Simulation summary

Q: What does r2SCAN+U give for LaFeO3 (P31c)?
A: The shear modulus is 61.9 GPa and the Young's modulus is 155 GPa.
As measured, LaFeO3 (Pnma) has a Young's modulus of 213 GPa (ceramic).

Q: What does r2SCAN+U give for Be2MnO3 (No. 36)?
A: The density is 3.92 g/cm³.

Task: estimate the r2SCAN+U+rVV10 result for MnTcBr6 (P-31m).
Answer: volume 29.2 Å³/atom

Task: estimate the r2SCAN+U result for KFe(SO4)2 (C2/m).
Answer: volume 13.8 Å³/atom
As measured, it has a volume of 13.74 Å³/atom (diffraction).

Q: What does r2SCAN+rVV10 give for TeI2 (No. 61)?
A: The net moment is 0.00 μB/atom.

Q: What does r2SCAN meta-GGA give for Hf4CoNi (No. 97) (non-spin-polarized)?
A: The bulk modulus is 134 GPa.

Q: What does HSE06 hybrid DFT give for PtRhTe2I2 (C2/m)?
A: The calculated band gap is 0.82 eV.

Q: What does DFT (PBE) give for NbVS2 (No. 164)?
A: The net moment is 0.00 μB/atom.

Task: estimate the r2SCAN meta-GGA result for Os4Pt (No. 194).
Answer: shear modulus 194 GPa and Young's modulus 499 GPa

Q: What does r2SCAN+D4 give for tetragonal YOCl (No. 129)?
A: The volume is 16.7 Å³/atom.
Measurements on it find a volume of 16.75 Å³/atom (diffraction).

Q: What does r2SCAN meta-GGA give for MoMnB2 (I41md)?
A: The net moment is 0.65 μB/atom.

Q: What does r2SCAN meta-GGA give for Be2PN3 (No. 44)?
A: The density is 3.25 g/cm³, the energy above competing phases is 18 meV/atom and the cohesive energy is 5.38 eV/atom.

Q: What does r2SCAN meta-GGA give for CoB2O4 (No. 44)?
A: The energy of formation is -2.15 eV/atom.

Task: estimate the r2SCAN+U with independent particles and HSE06's gap, at 589 nm result for FeS2O6F2 (C2) (gap: HSE06, wavelength: 589, thickness: 500).
Answer: refractive index at 589 nm, if that lies below the direct gap 1.57 and birefringence at 589 nm, if that lies below the direct gap 0.047

Task: estimate the r2SCAN meta-GGA result for SrMn3Cu2Bi4 (No. 164).
Answer: density 8.32 g/cm³, cohesive energy 3.02 eV/atom and states at Fermi level 0.315 per eV per atom

Task: estimate the r2SCAN+rVV10 result for K4Mn2SiAs4 (No. 121).
Answer: volume 26.5 Å³/atom

Q: What does HSE06 hybrid DFT give for LuHfNS2 (P21/c)?
A: The calculated least direct gap is 3.24 eV, the density is 8.10 g/cm³ and the energy above competing phases is 100 meV/atom.

Q: What does r2SCAN meta-GGA give for NaRa2CuO4 (No. 139)?
A: The energy of formation is -1.89 eV/atom.

Q: What does DFT (PBE) give for GdTaO4 (P2/c)?
A: The shear modulus is 64.3 GPa and the Young's modulus is 167 GPa.

Q: What does r2SCAN+rVV10 give for Cs4BiSbCl12 (No. 166)?
A: The volume is 31.2 Å³/atom.

Task: estimate the DFT (PBE) result for K3LuCl6 (No. 14).
Answer: net moment 0.00 μB/atom

Q: What does r2SCAN+U give for PbMnF6 (No. 148)?
A: The volume is 14.6 Å³/atom.

Task: estimate the r2SCAN meta-GGA result for AgPd3S4 (No. 223).
Answer: net moment 0.03 μB/atom

Q: What does r2SCAN+rVV10 give for Mn2NiBe (P4mm)?
A: The volume is 11.1 Å³/atom.